Computed values

With PBEsol, we obtain for a (10-10)-cut slab of ZrN (approximately 8 Å thick) a work function of 3.97 eV.
With WC, we obtain for NbTiZrN$_3$(010) (Imm2, #44) (slab thickness = 4.4 Å) a work function of 2.45 eV.
Calculations on NiSeS(001) (P2$_1$/c, #14) (slab thickness = 8.6 Å) with PBE yield a work function of 4.69 eV.
With r2SCAN, we obtain for CsCl-type AlRu(110) (slab thickness = 4.2 Å) a work function of 4.74 eV.
With r2SCAN, we obtain for the (111) surface of Ru3Sb (Pm-3m) (4.5 Å film) a work function of 4.37 eV.
Calculations on a two-dimensional crystal of NbSe$_2$ (P6$_3$/mmc, #194) (2 layers thick) with PBE+D3(BJ) yield a work function of 5.56 eV. In the lab, NbSe2 (P63/mmc) shows a work function of 5.9 eV.
Calculations on the (11-20) surface of HfZrNbN3 (P3m1) (9.5 Å film) with r2SCAN yield a work function of 3.12 eV.
With PBEsol, we obtain for a (110)-cut slab of PdAsSe (roughly 9 Å in thickness, outermost Se sites occupied by S) a work function of 5.17 eV.
With PBEsol, we obtain for Heusler SnCo$_2$Ti(110) (Fm-3m, #225) (slab thickness = 6.4 Å) a work function of 4.41 eV.
Calculations on Al$_2$RhRu(110) (P4/mmm, #123) (slab thickness = 10.5 Å) with PBEsol yield a work function of 4.82 eV.
Calculations on C40 NbSi$_2$(0001) (P6$_4$22, #181) (slab thickness = 17.5 Å) with r2SCAN yield a work function of 4.01 eV. Experiment gives NbSi2 (P6222) a work function of 4.18 eV (298 K).
With PBE+D3(BJ), we obtain for a two-dimensional (2D) nanosheet of lutetium niobium sulfide (LuNbS6) (Pm, no. 6) (1 layer) a work function of 5.85 eV.